First-principles data

Calculations on GaAlN2 (space group P3m1) (+2% uniaxial strain along [1-100]) with GW (G0W0@PBE) yield a calculated band gap of 3.77 eV.
Calculations on La$_2$TiFeO$_6$ (space group P4/mmm) (under 5 GPa) with PBE yield a calculated band gap of 0.00 eV.
Calculations on Hf$_2$VRu (space group P4/mmm) with PBE yield a calculated band gap of 0.00 eV.
With LDA, we obtain for WMoS$_2$Te$_2$ (space group P3m1) ((0001)-plane biaxial strain: +1.5%) a calculated band gap of 0.35 eV.
Calculations on Ti$_3$GeO$_8$ (space group Cmmm) ((010)-plane biaxial strain: -2.4%) with GFN1-xTB (tight binding) yield a calculated band gap of 1.77 eV.
Calculations on ilmenite-type MnSnO$_3$ (space group R$\bar{3}$) (ε$_{biax}$ = -2.25% in the (0001) plane, all other strains zero) with PBE (remark: doubtful: the gap is so narrow that the bands may be crossed or inverted) yield a calculated band gap of 0.10 eV.
With vdW-DF-C09, we obtain for BaPtP (space group P2$_1$3) (ε = +3% along [111], all other strain components zero) a calculated band gap of 0.00 eV. Experiment gives unstrained BaPtP (P213) a band gap of 0 eV (a metal, no gap).
Calculations on CoAgCu$_2$ (space group Pmm2) (+1.6% strain applied along the [001] axis) with LDA yield a calculated band gap of 0.00 eV.
With AM05, we obtain for Ag2PdO2 (space group Immm) a calculated band gap of 0.00 eV.
Calculations on Ti2Ru4NiAl3 (space group P4mm) with PBE yield a calculated band gap of 0.00 eV.
With HSE06@PBE, we obtain for GeSi$_2$N$_4$ (space group Pm) (ε$_{biax}$ = -2.25% in the (010) plane, all other strains zero) a calculated band gap of 5.26 eV.
With PBEsol, we obtain for TiV$_2$NbO$_8$ (space group Cmmm) ((001)-plane biaxial strain: -1.5%) a calculated band gap of 0.00 eV.
With AM05, we obtain for MoZrCrN3 (space group P3m1) (remark: not the ground state) a calculated band gap of 0.00 eV.
With PBEsol, we obtain for TaNbS5 (space group P1) a calculated band gap of 0.32 eV.
With HSE06@PBE, we obtain for MgZnSSe (space group P3m1) (ε$_{biax}$ = +3% in the (0001) plane, all other strains zero) a calculated band gap of 2.42 eV.
Calculations on KLaSn2O6 (space group P4/mmm) with HSE06@PBE yield a calculated band gap of 2.74 eV.